DFT results

Q: What does r2SCAN give for BaPtSi (P213)?
A: The bulk modulus K is 81 GPa.

Task: estimate the a learned potential, quasi-harmonic to first order, on a structure that the potential relaxed and DFT didn't result for La3FeO6 (Cmc21).
Answer: coefficient of linear thermal expansion parallel to c at 300 K (machine learning force field) 6.8 ×10⁻⁶ K⁻¹

Task: estimate the r2SCAN result for the (0001) face of α-Zr.
Answer: WF 4.24 eV
Experiment gives Zr (α, P63/mmc) a work function of 4.05 eV.

Task: estimate the r2SCAN result for Sr5Si2P (I4/mcm, #140) (remark: the magnetic order is undecided).
Answer: maximum magnetic moment on an individual atom 0.05 Bohr magnetons, saturation magnetisation μ_0M_s 0.05 T and absolute value of the spin polarization at EF 22 %

Q: What does r2SCAN+rVV10 give for AgMg2AlS4 (I-42m, #121)?
A: The lattice thermal conductivity along the a axis at 300 K from the Boltzmann transport equation with r2SCAN is 3.79 W/m-K, the phonon thermal conductivity along b at 300 K from r²SCAN Boltzmann transport calculations is 3.79 W/m-K, the κph ∥ c (300 K, BTE, r2SCAN) is 3.77 W/m-K, the thermal-conductivity-weighted median phonon mean free path at 300 K from r2SCAN BTE calculations is 41.5 nm, the κL (avg., isotopically pure, 300 K, r2SCAN-BTE) is 3.83 W/m-K and the τ_4ph⁻¹/τ_tot⁻¹ for heat-carrying modes (r2SCAN-BTE, T = 300 K) is 22.6 %.

Task: estimate the Boltzmann equation in PET-OMat, on a structure that the potential relaxed and DFT didn't result for CrVO4-type VPO4 (temperature: 600).
Answer: phonon ⟨Γ/ω⟩ at 600 K (MLIP, BTE) 2.48 %, wave-like tunneling fraction of κL at 600 K from the Boltzmann transport equation with a machine learning potential 5.70 %, fraction of the scattering of heat-carrying phonons arising from four-phonon (4ph) processes at 600 K in a Boltzmann transport calculation with a machine learning interatomic potential (MLIP) 8.1 % and κ-weighted median phonon MFP (MLIP, BTE, 600 K) 15.7 nm

Task: estimate the r2SCAN result for MnP-type ZrTe (Pnma, #62).
Answer: atomic volume 24.9 Å³ per atom
Experiment gives ZrTe (Pnma) a volume of 24.20 Å³/atom (293 K, diffraction).

Task: estimate the HSE06 result for CdSiBi2 (I-42d, #122).
Answer: calculated Eg 0.00 eV

Task: estimate the HSE06 with independent particles result for Ba2ThTiO6 (P4/mmm, #123).
Answer: constringence from HSE06 hybrid-functional bands 27.4, electronic contribution to the relative permittivity from HSE06 bands at the independent-particle level 4.20 and optical absorption coefficient at 193 nm (HSE06 bands) 57.40 per μm

Q: What does r2SCAN+rVV10 give for the (0001) surface of InNbS2 (P-6m2)?
A: The specific surface energy is 0.28 J/m2.

Q: What does r2SCAN+U give for Gd2Mo4O15 (P-1, #2)?
A: The G is 33 GPa and the Young's modulus E is 84 GPa.

Q: What does r2SCANh, of the electrons alone, at long wavelengths give for Mg3TeO6 (R-3)?
A: The linear birefringence is 0.012 and the optical refractive index is 1.737.

Q: What does r2SCAN give for Sc3Zr2In3 (P63/mcm)?
A: The G is 40 GPa and the Young's modulus E is 102 GPa.

Q: What does r2SCAN give for MgAgAs-type YAuPb?
A: The G is 39 GPa and the Young's modulus E is 100 GPa.

Task: estimate the r2SCAN+U result for Y3FeO6 (Cmc21).
Answer: bulk modulus K 148 GPa

Q: What does r2SCAN give for Cu3AsO4 (I-42m, #121)?
A: The enthalpy of formation is -0.71 eV/atom.

Task: estimate the r2SCAN+rVV10 result for La4O (Pm-3m, #221).
Answer: G 25 GPa and Young's modulus E 64 GPa

Q: What does r2SCAN give for Sr6N3I2Br (P-3m1, #164)?
A: The bulk modulus K is 47 GPa.

Task: estimate the r2SCAN result for rhombohedral Y2Ni7.
Answer: enthalpy of formation -0.34 eV/atom

Q: What does anisotropic Eliashberg theory in r2SCAN give for La3ZnO (Cmcm, #63) (spin-orbit: if heavy)?
A: The Tc (anisotropic Eliashberg, r2SCAN, any SOC correction included) is 2.9 K.

Task: estimate the HSE06 result for CaTaO2N (Pmc21).
Answer: net magnetization 0.00 μ_B/atom

Q: What does r2SCAN+U give for double perovskite Ca2FeWO6?
A: The bulk modulus K is 151 GPa.

Q: What does r2SCAN+rVV10 give for CuGa2AsTe2 (I-4m2, #119)?
A: The r2SCAN-BTE phonon thermal conductivity at 300 K, maximised over all directions is 15.96 W/m-K.

Task: estimate the Boltzmann equation in r2SCAN+U result for farringtonite-type Co3(PO4)2 (remark: without scattering by spins).
Answer: ratio of κph along the most conductive direction to that along the least conductive (300 K, Boltzmann equation, r²SCAN+U) 1.73, smallest principal value of the lattice thermal conductivity tensor at 300 K from the Boltzmann transport equation with r²SCAN+U 2.86 W/m-K and average lattice thermal conductivity at 300 K (r2SCAN+U) 3.79 W/m-K

Q: What does r2SCAN+rVV10 give for Hf3N4 (Pnma)?
A: The G is 111 GPa and the Young's modulus E is 287 GPa.

Task: estimate the r2SCAN result for CaV2O6 (C2/m, #12) (temperature: 300).
Answer: r2SCAN-BTE phonon thermal conductivity at 300 K, maximised over all directions 6.81 W/m-K, κL (avg., isotopically pure, 300 K, r2SCAN-BTE) 4.17 W/m-K, τ_4ph⁻¹/τ_tot⁻¹ for heat-carrying modes (r2SCAN-BTE, T = 300 K) 12.2 %, thermal-conductivity-weighted median phonon mean free path at 300 K from r2SCAN BTE calculations 4.2 nm, lattice thermal conductivity along the a axis at 300 K from the Boltzmann transport equation with r2SCAN 2.44 W/m-K and phonon thermal conductivity along b at 300 K from r²SCAN Boltzmann transport calculations 6.81 W/m-K

Q: What does r2SCAN give for YSc2N3 (Immm, #71)?
A: The enthalpy of formation is -2.04 eV/atom.

Task: estimate the r2SCAN result for the (111) face of ZnIn2SnO6 (Ibca, #73).
Answer: specific surface energy 1.01 J/m2

Task: estimate the PBEsol result for B2 MgRh.
Answer: calculated Eg 0.00 eV

Q: What does r2SCAN give for LiRuO3 (R3c, #161)?
A: The atomic volume is 9.6 Å³ per atom.

Q: What does r2SCAN give for monoclinic UFeGe?
A: The G is 59 GPa and the Young's modulus E is 147 GPa.

Task: estimate the r2SCAN result for the (210) face of Ca3ZnO (Pm-3m, #221).
Answer: WF 2.85 eV